Calculated properties

Q: What does HISS give for rhombohedral Bi2Se3?
A: The theoretical maximum bandgap in the neighbourhood of the Fermi energy is 0.863 eV and the theoretical HOMO-LUMO gap is 0.863 eV.
When Bi2Se3 (R-3m) is measured, the band gap is 0.28 eV (tetradymite type).

Task: estimate the r²SCAN+rVV10 result for the (110) BiFeBa2O6 surface (space group Fm-3m, #225) (5.8 Å film) (remark: not the ground state).
Answer: magnetic moment per atom 0.30 μB per atom

Task: estimate the r²SCAN result for WNb2HfN2 (space group P4mm, #99).
Answer: average DOS within approximately ±0.4 eV of the Fermi level 0.632 states/eV per atom

Q: What does HSE06 give for a neutral Cd vacancy in Pd5CdP (space group P4/mmm) (28-atom cell)?
A: The average DOS within approximately ±0.4 eV of the Fermi level is 0.304 states/eV per atom.

Task: estimate the r²SCAN+SOC result for the (001) surface of TiSe2 (space group Fd-3m) (5.0 Å film) (remark: doubtful: it includes the strain energy of another functional's geometry).
Answer: surface energy γ 0.37 J/m²

Q: What does r²SCAN+rVV10 give for a substitutional arsenic impurity at the bismuth site in BiPd2Te3 (space group P-3m1, #164) (1 in 6)?
A: The average DOS within approximately ±0.4 eV of the Fermi level is 0.450 states/eV per atom.

Q: What does HSE06 give for Sn3Zn3Ta2ZrMg3 (space group P-1, #2)?
A: The theoretical electronic band gap is 0.00 eV.

Task: estimate the HSE06 result for the (010) Zn2Cd3SeTe4 surface (space group Imm2, #44) (8.8 Å film).
Answer: IP 5.73 eV

Task: estimate the HSE06 result for a substitutional vanadium impurity at the lanthanum site in hexagonal La2O3 (space group P-3m1, #164) (1 in 18).
Answer: theoretical HOMO-LUMO gap 3.175 eV, total magnetic moment per cell 2 Bohr magnetons and maximum spin magnetic moment on a single atom 1.474 Bohr magnetons

Q: What does LDA give for a neutral In vacancy (next to 10 In and 2 Mg) in MgIn7 (space group Fm-3m) (32-atom cell) (remark: doubtful)?
A: The average DOS within approximately ±0.4 eV of the Fermi level is 0.501 states/eV per atom.

Q: What does r²SCAN+SOC give for Al8Sc3La (space group Cm, #8)?
A: The average DOS within approximately ±0.4 eV of the Fermi level is 0.536 states/eV per atom.

Q: What does r²SCAN+D3(BJ) give for a neutral Se-on-Sn antisite in SnGeSe4 (space group Pc) (36-atom cell, from the pure elements) (remark: doubtful: it includes the strain energy of another functional's geometry)?
A: The defect formation enthalpy ΔH_f is 2.72 eV.

Q: What does HISS give for CoMnGe (space group P63/mmc, #194)?
A: The total magnetic moment per cell is 55.02 Bohr magnetons and the maximum spin magnetic moment on a single atom is 3.899 Bohr magnetons.
In experiments on it, the ordered moment is 2.4 μB (hexagonal Ni2In-type, for Mn, NMR).

Task: estimate the optB88-vdW result for Pd3Ni5B4 (space group Cm, #8).
Answer: theoretical electronic band gap 0.00 eV

Task: estimate the AM05 result for a neutral fluorine interstitial defect in TiHf2GeO8 (space group P2/m, #10) (24-atom cell).
Answer: total magnetic moment per cell 1 Bohr magnetons and maximum spin magnetic moment on a single atom 0.286 Bohr magnetons

Task: estimate the r²SCAN+rVV10 result for In5TiSc4 (space group P4/mmm, #123) (remark: doubtful: it includes the strain energy of another functional's geometry).
Answer: E_f -0.52 eV per atom

Task: estimate the r²SCAN+SOC result for AgCuPt8 (space group P4/m, #83).
Answer: E_f -0.02 eV per atom

Task: estimate the PBEsol result for Ag substituting for Pd (site 1 of 2) in D022 NbPd3 (space group I4/mmm) (1 in 27).
Answer: average DOS within approximately ±0.4 eV of the Fermi level 0.504 states/eV per atom

Q: What does HSE06 give for a substitutional tellurium impurity at the magnesium site in rock-salt MgO (1 in 27)?
A: The theoretical maximum bandgap in the neighbourhood of the Fermi energy is 2.644 eV and the theoretical HOMO-LUMO gap is 2.644 eV.
Experiment gives undoped MgO (rock-salt, Fm-3m) a band gap of 7.8 eV (approximate).

Task: estimate the HSE06 result for In3Zr2Sc (space group Cmmm, #65).
Answer: theoretical electronic band gap 0.00 eV

Task: estimate the SevenNet-l3i5 (machine-learned potential) result for Cs3RbPd2H8 (space group P-4).
Answer: isotropic aggregate V_S 1.032 km/s and Debye temperature Θ_D from the average sound velocity 118.2 K

Q: What does PBEsol give for Pd2Pt4Mg2B (space group I4/mmm, #139)?
A: The lowest optical phonon frequency at Γ (imaginary shown as negative) is 60.36 cm-1.

Q: What does r²SCAN give for the (010) HfY2MgO6 surface (space group P21/c, #14) (5.7 Å film)?
A: The IP is 5.74 eV.

Task: estimate the LDA result for an isolated sheet of ZrHfS3Se (space group C2/m, #12) (5 layers).
Answer: m_h* (harmonic average over directions) 0.201 m0

Task: estimate the r²SCAN result for PtTa2 (space group I4/mmm, #139).
Answer: lattice parameter a 2.825 Å, lattice parameter c 12.72 Å, volumetric mass density 18.22 g cm⁻³, average nearest-neighbor distance ⟨d_NN⟩ 2.825 Å and shortest nearest-neighbor distance 2.825 Å

Task: estimate the vdW-DF-C09 result for a substitutional platinum impurity at the yttrium site (site 2 of 4) in Y4Ba3O9 (space group R3, #146) (1 in 8).
Answer: theoretical maximum bandgap in the neighbourhood of the Fermi energy 2.709 eV and theoretical HOMO-LUMO gap 0.000 eV
In the lab, undoped Y4Ba3O9 (R3) shows a band gap of 5.59 eV (powder, diffuse reflectance).

Task: estimate the rev-vdW-DF2 result for a neutral polonium vacancy in LaPo (space group Fm-3m, #225) (32-atom cell).
Answer: average DOS within approximately ±0.4 eV of the Fermi level 0.697 states/eV per atom

Task: estimate the PBEsol result for a substitutional gallium impurity at the germanium site in Pd3BaGe (space group Imma, #74) (1 in 6).
Answer: substitution energy 0.06 eV

Q: What does MACE-MPA-0 (machine-learned potential) give for Ni2CuAg5Al2 (space group Pm)?
A: The E_f is 0.12 eV per atom.

Q: What does r²SCAN+rVV10 give for a neutral manganese vacancy in MnKCl3 (space group P-1, #2) (30-atom cell)?
A: The total magnetic moment per cell is 3 Bohr magnetons and the maximum spin magnetic moment on a single atom is 4.404 Bohr magnetons.

Q: What does PBEsol give for the (100) MnCuCs2Cl6 surface (space group I4/mmm, #139) (3.6 Å film)?
A: The EA is 4.67 eV.

Task: estimate the TASK result for BaCrS2 (space group P4/nmm).
Answer: magnetic moment per atom 1.00 μB per atom